First-principles data

C₁₄H₈BrFe₂NO₆S₂ in P-1, #2 by r2SCAN+rVV10 => volume per atom 12.5 Å3/atom
C₄H₁₀K₂O₁₂P₄Zn₂ in P-1, #2 by r2SCAN+rVV10 => volume per atom 10.9 Å3/atom [measured: volume = 11.18 Å³/atom (293 K, diffraction)]